| compound | symmetry | measured | functional | volume [Å³ per atom] |
|---|---|---|---|---|
| intermetallic Mn3FeAl4 | I4/mmm, No. 139 | - | DFT-r2SCAN | 13.6 |
| spinel Sc2MgSe4 | Fd-3m, No. 227 | - | r²SCAN+rVV10 | 24.7 |
| intermetallic CaLa2Bi2 | I4/mmm, No. 139 | - | DFT-r2SCAN | 35.2 |
| intermetallic TiIr3Al2 | P-3m1, No. 164 | - | DFT-r2SCAN | 14.0 |
| tantalum iron germanide (Ta4FeGe) | P4/mcc, No. 124 | - | DFT-r2SCAN | 16.3 |
| silver gallium aluminum selenide (Ag2GaAlSe4) | I-4, No. 82 | - | r²SCAN+rVV10 | 24.4 |
| palladium rhodium niobium selenide (PdRh2Nb4Se12) | C2/m, No. 12 | - | r²SCAN+rVV10 | 21.9 |
| Tm4Ru3Zn | Im-3m | - | DFT-r2SCAN | 19.1 |
| Na2CO3 | C2/m, No. 12 | volume 11.39 Å³/atom (110 K, diffraction) | DFT-r2SCAN | 11.2 |
| titanium sulfide (TiS3) | P21/m, No. 11 | volume 18.12 Å³/atom (293 K, diffraction) | optB86b-vdW | 18.4 |
| Al2SrSi2O8 | P-3c1, No. 165 | - | DFT-r2SCAN | 13.7 |
| LuS2H | Cmc21, No. 36 | - | vdW-DF3-opt2 | 21.4 |
| La2Ni3Ge | P-6m2 | - | DFT-r2SCAN | 20.1 |
| strontium copper arsenide (SrCu4As2) | R-3m, No. 166 | volume 17.08 Å³/atom (diffraction) | DFT-r2SCAN | 16.8 |
| iron germanide (Fe2Ge3) | R-3c, No. 167 | - | DFT-r2SCAN | 15.6 |
| intermetallic Pd3Pt2 | I4/mmm, No. 139 | - | DFT-PBEsol | 14.7 |
| scandium selenide (Sc2Se3) | Fddd, No. 70 | - | DFT-r2SCAN | 24.3 |
| Sr2Bi2O2S3 | C2/m | - | DFT-r2SCAN | 22.9 |
| zirconium titanium nitride (ZrTi3N4) | Cmmm, No. 65 | - | DFT-PBEsol | 9.9 |
| strontium phosphide (Sr3P2) | I-42d, No. 122 | - | r²SCAN+rVV10 | 30.0 |
| C4S6 | P21/c | volume 19.03 Å³/atom (293 K, diffraction) | r²SCAN+rVV10 | 19.0 |
| lanthanum platinum silicide (LaPt2Si2) | I4/mmm, No. 139 | - | DFT-r2SCAN | 18.4 |
| GeSiTe3 | P-31m, No. 162 | - | DFT-HSE06 | 30.1 |
| TcSi23O48 | P1, No. 1 | - | DFT-r2SCAN | 23.5 |